Computed values

Within GGA-PBEsol, InAl₂AsBi₂ (Cm) is found to have a lowest optical phonon at the zone centre (negative if imaginary) of 28.01 cm⁻¹. half-Heusler LuNiBi (F-43m) (at the lattice parameters of MgNiBi) was studied in GGA-PBE, where its lowest optical phonon at the zone centre (negative if imaginary) equals 140.4 cm⁻¹. Within MACE-MPA-0+D3(BJ) (machine-learned potential), layered perovskite Cs₃Sb₂Br₉ (ε_[1-100] = +1%, uniaxial) is found to have a lowest optical phonon at the zone centre (negative if imaginary) of 18.04 cm⁻¹. Within LDA, CuSbS₂ (P3m1) is found to have a lowest optical phonon at the zone centre (negative if imaginary) of 21.48 cm⁻¹. Within GGA-PBE, cotunnite HfO₂ is found to have a lowest optical phonon at the zone centre (negative if imaginary) of 77.79 cm⁻¹, a mean electronic relative permittivity of 5.657 and a long-wavelength refractive index (mean over directions) of 2.378. Experiment gives HfO2 (phase not stated) an electronic permittivity of 4 (from refractive index squared) and a refractive index of 2.08 (at 600 nm, 298 K). Within optB88-vdW, a nanosheet of ordered W₀.₅Mo₀.₅S₂ (biaxial in-plane strain ε = +4%) is found to have a lowest optical phonon at the zone centre (negative if imaginary) of 128.2 cm⁻¹. Within GGA-PBE, wurtzite MgTe (P6₃mc) (-0.5% isotropic strain within the (0001) plane) is found to have a lowest optical phonon at the zone centre (negative if imaginary) of 39.01 cm⁻¹, a mean electronic relative permittivity of 5.543, a long-wavelength refractive index (mean over directions) of 2.354 and a birefringence (extraordinary less ordinary index) of 0.026. Within GFN1-xTB (tight binding), ordered Sn₀.₁₂₅Ge₀.₁₂₅Si₀.₇₅ (P-42m) is found to have a lowest optical phonon at the zone centre (negative if imaginary) of 61.80 cm⁻¹. ordered Sn₀.₁₂₅Ge₀.₈₇₅ (P-43m) was studied in MACE-MPA-0 (machine-learned potential), where its lowest optical phonon at the zone centre (negative if imaginary) equals 65.04 cm⁻¹. Within LDA, wurtzite ZnTe (P6₃mc) is found to have a lowest optical phonon at the zone centre (negative if imaginary) of 36.23 cm⁻¹. MgZnGa4O8 (F-43m) was studied in SevenNet-0 (machine-learned potential), where its lowest optical phonon at the zone centre (negative if imaginary) equals 115.7 cm⁻¹. Within PET-OMAD-S+D3(BJ) (machine-learned potential), ordered CdS₀.₆Se₀.₄ (R3m) ((0001) biaxial strain, ε_∥ = +2%, ε_⊥ = 0) is found to have a lowest optical phonon at the zone centre (negative if imaginary) of 24.62 cm⁻¹. Within PET-OMAD-S (machine-learned potential), a nanosheet of GeSb₂SeTe₃ (biaxial in-plane strain ε = +4%) is found to have a lowest optical phonon at the zone centre (negative if imaginary) of 35.19 cm⁻¹. Within LDA, LiCoSc₂ (Fm-3m) (remark: doubtful: differences from other cells or methods may come from unequal k-meshes, smearings or other settings) is found to have a lowest optical phonon at the zone centre (negative if imaginary) of 165.2 cm⁻¹. Within rev-vdW-DF2, anatase TiO2 (I41/amd) (+2.4% uniaxial strain along [001], other dimensions held) is found to have a lowest optical phonon at the zone centre (negative if imaginary) of 117.4 cm⁻¹. GaAlSe₃ (R-3) was studied in LDA, where its lowest optical phonon at the zone centre (negative if imaginary) equals 65.31 cm⁻¹. TiSi (Cmmm) was studied in GGA-PBEsol, where its lowest optical phonon at the zone centre (negative if imaginary) equals 142.8 cm⁻¹. SnSi3C2Ge2 (Pmm2) was studied in PET-OMAD-S (machine-learned potential) (remark: doubtful: it relaxed to a cell whose proportions differ from the given one's by over 8%), where its lowest optical phonon at the zone centre (negative if imaginary) equals 69.42 cm⁻¹. Within GGA-PBE, sulvanite-type Cu₃TaS₄ is found to have a lowest optical phonon at the zone centre (negative if imaginary) of 89.42 cm⁻¹, a mean electronic relative permittivity of 5.962, a long-wavelength refractive index (mean over directions) of 2.442 and a birefringence (extraordinary less ordinary index) of 0.000. When Cu3TaS4 (P-43m) is measured, the refractive index is 2.19 (film, at 852 nm, optical interference fringes). Sn2CdZnO4 (P4/mmm) was studied in SevenNet-l3i5 (machine-learned potential), where its lowest optical phonon at the zone centre (negative if imaginary) equals -311.0 cm⁻¹. Hf3ZrCN3 (Pmm2) was studied in PET-MAD-S 1.6 (machine-learned potential), where its lowest optical phonon at the zone centre (negative if imaginary) equals 96.47 cm⁻¹. Within GGA-PBEsol, Si₂CGe (I-42d) (+0.75% isotropic strain within the (100) plane) is found to have a lowest optical phonon at the zone centre (negative if imaginary) of 144.5 cm⁻¹. ordered ZnS₀.₅Se₀.₅ (R3m) (ε_[0001] = -1.2%, uniaxial) was studied in GGA-PBEsol, where its lowest optical phonon at the zone centre (negative if imaginary) equals 60.84 cm⁻¹, its mean electronic relative permittivity equals 6.709 and its long-wavelength refractive index (mean over directions) equals 2.590. Pt₁₀In₂CTe (Pmmm) was studied in SevenNet-l3i5 (machine-learned potential), where its lowest optical phonon at the zone centre (negative if imaginary) equals -242.1 cm⁻¹.